Computed values

Crystal & Symmetry & Case & Functional & Remark & Result & measured \\
\hline
post-spinel lithium manganese(III,IV) oxide & - & - & r²SCAN+U & - & computed smallest valence-to-conduction band separation at the same k-point 0.77 eV & LiMn2O4 (Fd-3m): band gap 1.2 eV \\
Mo2VLiN4 & Pnnm, No. 58 & - & r²SCAN & - & computed smallest valence-to-conduction band separation at the same k-point 0.17 eV; computed Eg^SOC 0.17 eV & - \\
V3Si2O7 & C2/m & - & r²SCAN+U & - & computed smallest valence-to-conduction band separation at the same k-point 2.66 eV & - \\
MnTl3O4 & P63, No. 173 & - & r²SCAN+U+rVV10 & - & computed smallest valence-to-conduction band separation at the same k-point 1.62 eV & - \\
MoDy2O5 & P2/m, No. 10 & - & HSE06 & 4f levels left out & computed smallest valence-to-conduction band separation at the same k-point 1.72 eV & - \\
pyrolusite (manganese(IV) oxide) & - & - & HSE06 & - & computed smallest valence-to-conduction band separation at the same k-point 2.20 eV; calculated density 5.30 g/cm³; energy relative to competing phases -33 meV/atom & band gap 0.26 eV (β), density 5.026 g/cm³ (pyrolusite, given as specific gravity) \\
Li4CoFeS4 & P-42m & - & r²SCAN & - & computed smallest valence-to-conduction band separation at the same k-point 0.75 eV & - \\
tellurium(VI) oxide & Fd-3m, No. 227 & - & HSE06 & - & computed smallest valence-to-conduction band separation at the same k-point 2.56 eV; computed Eg^SOC 2.19 eV & TeO3 (VF3-type rhombohedral (phase I, beta-TeO3), R-3c): band gap 3.25 eV (powder) \\
Au3Ag5Te4 & I41, No. 80 & - & HSE06 & - & computed smallest valence-to-conduction band separation at the same k-point 0.91 eV & - \\
CaCu3GeTc3O12 & R-3, No. 148 & - & r²SCAN+U & - & computed smallest valence-to-conduction band separation at the same k-point 0.99 eV & - \\
SrO2 & I4/mmm & - & HSE06 & - & computed smallest valence-to-conduction band separation at the same k-point 4.68 eV; computed Eg^SOC 4.66 eV & - \\
cubic Hf3N4 & I-43d & no spin & r²SCAN & - & computed smallest valence-to-conduction band separation at the same k-point 1.35 eV & Hf3N4 (cubic (c-Hf3N4), I-43d): band gap 1.8 eV \\
Zr2OSe3 & R-3m, No. 166 & - & r²SCAN+rVV10 & - & computed smallest valence-to-conduction band separation at the same k-point 1.13 eV & - \\
NbYSrBaO6 & P42/n, No. 86 & - & r²SCAN & - & computed smallest valence-to-conduction band separation at the same k-point 3.64 eV & - \\
CsTiF5 & Pnma & - & HSE06 & - & computed smallest valence-to-conduction band separation at the same k-point 6.61 eV & - \\
CoGaGeO5 & P4/nmm & - & r²SCAN+U & - & computed smallest valence-to-conduction band separation at the same k-point 1.40 eV & - \\
silicon(IV) fluoride & I-43m, No. 217 & - & r²SCAN+D4 & - & computed smallest valence-to-conduction band separation at the same k-point 9.63 eV & - \\
AlN & Fm-3m & - & r²SCAN & - & computed smallest valence-to-conduction band separation at the same k-point 6.53 eV & AlN (F-43m): smallest direct gap 5.93 eV (film, spectroscopic ellipsometry) \\
VRu2O6 & Pnnm, No. 58 & - & r²SCAN+U & - & computed smallest valence-to-conduction band separation at the same k-point 0.14 eV & - \\
Mn2Li2GeO5 & Pnma, No. 62 & - & HSE06 & - & computed smallest valence-to-conduction band separation at the same k-point 2.49 eV & - \\
manganese(VI) oxide & Ama2, No. 40 & - & r²SCAN & - & computed smallest valence-to-conduction band separation at the same k-point 0.65 eV & - \\
Ta4Hf2CaSrO12 & Pmmm, No. 47 & - & r²SCANh & - & computed smallest valence-to-conduction band separation at the same k-point 0.48 eV; calculated density 9.29 g/cm³; energy relative to competing phases 37 meV/atom & - \\
GaLaCa2S5 & Pnma, No. 62 & - & r²SCAN & - & computed smallest valence-to-conduction band separation at the same k-point 2.08 eV & - \\
Li5CuO3 & Cccm & - & HSE06 & - & computed smallest valence-to-conduction band separation at the same k-point 3.27 eV & - \\
TcTe2O6 & Pmmn, No. 59 & - & HSE06 & - & computed smallest valence-to-conduction band separation at the same k-point 2.51 eV & - \\
Bi2Se3 & P21/m & - & HSE06 & - & computed smallest valence-to-conduction band separation at the same k-point 1.46 eV & Bi2Se3 (tetradymite, R-3m): band gap 0.27 eV (298 K) \\
WHfZnO6 & R3, No. 146 & - & r²SCANh & - & computed smallest valence-to-conduction band separation at the same k-point 4.34 eV; computed Eg^SOC 4.16 eV; calculated density 7.89 g/cm³; energy relative to competing phases 90 meV/atom & - \\
Tl2In2Se3 & P-62m & - & HSE06+D3 & - & computed smallest valence-to-conduction band separation at the same k-point 0.70 eV; computed Eg^SOC 0.00 eV; calculated density 7.03 g/cm³; energy relative to competing phases 19 meV/atom & - \\
barium carbonate & P-62m, No. 189 & - & r²SCAN & - & computed smallest valence-to-conduction band separation at the same k-point 3.90 eV & - \\
AlScCa3Sb4 & P1, No. 1 & - & r²SCAN & - & computed smallest valence-to-conduction band separation at the same k-point 0.38 eV & - \\
beryllium orthosilicate & Pnnm, No. 58 & - & HSE06 & - & computed smallest valence-to-conduction band separation at the same k-point 7.81 eV & Be2SiO4 (R-3): band gap 8.5 eV (single crystal, 300 K, estimate from VUV reflection and luminescence excitation spectra) \\
Gd2NF3 & Ibam, No. 72 & - & HSE06 & - & computed smallest valence-to-conduction band separation at the same k-point 4.14 eV & - \\